Simulation summary

At the GFN1-xTB (tight binding) level, α-trisilicon tetranitride shows a volume of 11.4 Å³/atom. Experiment gives it a volume of 10.49 Å³/atom (diffraction). At the rev-vdW-DF2 level, WMoTe4 (P-3m1) (-1% biaxial strain in the (0001) plane) shows a strain normal to the (0001) plane of 0.500 %.